Simulation summary

At the r2SCAN with hybrid band edges level, a Sc2Si2O7 gate dielectric on GaN (remark: a learned potential made the glass; this method failed a lab check: barrier for electrons) shows an electron barrier height of 2.73 eV. According to HSE, beta-Si3N4 has a theoretical minimum vertical gap between the valence and conduction bands of 6.01 eV. In experiments on Si3N4 (cubic spinel, Fd-3m), the band gap is 4.8 eV (powder, soft X-ray absorption and emission spectroscopy). At the r2SCAN+rVV10 level, orthorhombic MgGeN2(100) deposited on hexagonal ZnO(10-10), coincidence cell 2 shows an ideal work of separation of 3.26 J m-2, a minimum atom–atom distance between film and substrate of 1.87 Å and an interface dipole potential of -0.317 eV. At the r2SCAN+rVV10 level, R-3m NaHoS2(10-14) on F-43m AlAs(100) shows an ideal work of separation of 0.969 J m-2, a minimum atom–atom distance between film and substrate of 2.37 Å and an interface dipole potential of -1.69 eV. According to r2SCAN+rVV10, R-3c AlF3(0001) on P63/mmc MoS2(0001) has an ideal work of separation of 0.176 J m-2, a minimum atom–atom distance between film and substrate of 2.99 Å and an interface dipole potential of -0.0412 eV. According to r2SCAN+rVV10, cubic Xe(111) deposited on orthorhombic Ag3PS4(010) has an ideal work of separation of 0.179 J m-2, a minimum atom–atom distance between film and substrate of 3.85 Å and an interface dipole potential of -0.206 eV. At the r²SCAN level, Ta on BeTe(001) shows an interfacial energy per unit area (γ_int) of 1.14 J m-2. At the r2SCAN+rVV10 level, I23 Bi12SiO20(110) on Ia-3 Sc2O3(110) shows an ideal work of separation of 1.32 J m-2, a minimum atom–atom distance between film and substrate of 2.07 Å and an interface dipole potential of 0.347 eV. At the r2SCAN+rVV10 level, cubic BaF2(111) deposited on rhombohedral ScCl3(0001) shows an ideal work of separation of 0.185 J m-2, a minimum atom–atom distance between film and substrate of 2.99 Å and an interface dipole potential of 0.259 eV. At the r2SCAN+rVV10 level, orthorhombic Cr3C2(001) deposited on cubic BaSnO3(110) shows a minimum atom–atom distance between film and substrate of 1.83 Å and an interface dipole potential of 0.330 eV. According to r2SCAN+rVV10 with HSE06 band edges, cubic MgS(100) deposited on tetragonal HfO2(001), coincidence cell 2 has a valence band offset ΔEv (positive if lower in HfO2) of 3.06 eV and a conduction band offset ΔEc (positive if lower in HfO2) of 0.590 eV. At the r2SCAN+rVV10 with HSE06 band edges level, hexagonal MoS2(0001) deposited on tetragonal AlInP2(112) [zincblende (110)] shows a valence band offset ΔEv (positive if lower in AlInP2) of 0.0675 eV and a conduction band offset ΔEc (positive if lower in AlInP2) of -0.673 eV. At the r2SCAN+rVV10 level, tetragonal CuGaS2(110) deposited on tetragonal CuAlS2(110) shows an ideal work of separation of 1.49 J m-2, a minimum atom–atom distance between film and substrate of 2.26 Å and an interface dipole potential of -0.0677 eV. According to r2SCAN+rVV10, W(110) [Im-3m] deposited on cubic ScPt3(110) has an ideal work of separation of 5.26 J m-2, a minimum atom–atom distance between film and substrate of 2.55 Å and a contact potential difference (CPD) of -0.0253 eV. According to a dielectric-dependent hybrid with spin–orbit coupling, a SrTiO3/SrGeO3 heterostructure, (001) orientation, at the in-plane lattice constant of LaAl0.5Ga0.5O3 (remark: this method failed a lab check: barrier for electrons) has a conduction band offset ΔEc (positive if lower in SrTiO3) of -1.31 eV. At the r2SCAN+rVV10 with HSE06 band edges level, the PtS2/MoSeS vdW heterojunction (remark: this method failed a lab check: barrier for holes) shows a valence band offset ΔEv (positive if lower in PtS2) of 0.595 eV.